DFT results

We ran r2SCAN meta-GGA on SrScCmO<sub>4</sub> (Cmc2<sub>1</sub>) and found that its mean atomic volume is 14.4 Å³ per atom.
We ran r2SCAN meta-GGA on CrRh2Cu (P4/mmm) and found that its mean atomic volume is 13.1 Å³ per atom.
When SrCuZnSi2 (I-4m2) is calculated with r2SCAN meta-GGA, the mean atomic volume is 18.0 Å³ per atom.
When Mg<sub>2</sub>FeO<sub>3</sub> (Cm) is calculated with r²SCAN+U, the mean atomic volume is 9.6 Å³ per atom.
When La<sub>3</sub>Ag<sub>2</sub>Zn (P4/mmm) is calculated with r2SCAN meta-GGA, the mean atomic volume is 27.3 Å³ per atom.
When CaCdSnO<sub>4</sub> (Imma) is calculated with r2SCAN meta-GGA, the mean atomic volume is 14.4 Å³ per atom.
When C14H8Br2O2 (P21212) is calculated with r²SCAN+rVV10, the mean atomic volume is 11.2 Å³ per atom.
We ran r2SCAN meta-GGA on Ta<sub>6</sub>PdAu (Pm-3) and found that its mean atomic volume is 17.5 Å³ per atom.
When LiMgRhH<sub>6</sub> (P-43m) is calculated with r2SCAN meta-GGA, the mean atomic volume is 8.0 Å³ per atom.
When Y<sub>12</sub>Cu<sub>6</sub>In (Im-3) is calculated with r2SCAN meta-GGA, the mean atomic volume is 25.4 Å³ per atom.
When Sr<sub>2</sub>Au<sub>4</sub>Sn<sub>3</sub>Ge (P-4m2) is calculated with r2SCAN meta-GGA, the mean atomic volume is 24.4 Å³ per atom.
We ran r2SCAN meta-GGA on VNi<sub>6</sub>Pt<sub>2</sub> (C2/m) and found that its mean atomic volume is 11.9 Å³ per atom.
We ran r2SCAN meta-GGA on Sr<sub>2</sub>CuGa<sub>3</sub>Al<sub>4</sub> (P-4m2) and found that its mean atomic volume is 20.5 Å³ per atom.
When K<sub>3</sub>NbTe<sub>4</sub> (I-43m) is calculated with r²SCAN+rVV10, the mean atomic volume is 37.8 Å³ per atom.
We ran r²SCAN+rVV10 on Na<sub>3</sub>GdCl<sub>6</sub> (R3) and found that its mean atomic volume is 25.7 Å³ per atom.
When La<sub>3</sub>SiSb (Cmmm) is calculated with r²SCAN+rVV10, the mean atomic volume is 30.7 Å³ per atom.
When ordered BI<sub>2</sub>Br (Pm) is calculated with r²SCAN+rVV10, the mean atomic volume is 36.0 Å³ per atom.
We ran r2SCAN meta-GGA on Pd8Ag (I4/mmm) and found that its mean atomic volume is 15.2 Å³ per atom.
When RaAl(BO<sub>3</sub>)F<sub>2</sub> (P-62c) is calculated with r2SCAN meta-GGA, the mean atomic volume is 12.8 Å³ per atom.
When CuCoMnO<sub>4</sub> (P4<sub>1</sub>22) is calculated with r²SCAN+U, the mean atomic volume is 9.8 Å³ per atom.
When Rb<sub>2</sub>W<sub>3</sub>O<sub>9</sub>(TeO<sub>3</sub>) (P31c) is calculated with r2SCAN meta-GGA, the mean atomic volume is 15.7 Å³ per atom. In the lab, it shows a volume of 15.46 Å³/atom (diffraction).
We ran r²SCAN+rVV10 on Rb<sub>4</sub>OsN<sub>3</sub> (P-1) and found that its mean atomic volume is 24.5 Å³ per atom.
When GdY<sub>2</sub>PtAu<sub>2</sub>In<sub>3</sub> (Amm2) is calculated with r2SCAN meta-GGA, the mean atomic volume is 22.6 Å³ per atom.
When TaFeNi (Imma) is calculated with r2SCAN meta-GGA, the mean atomic volume is 13.0 Å³ per atom.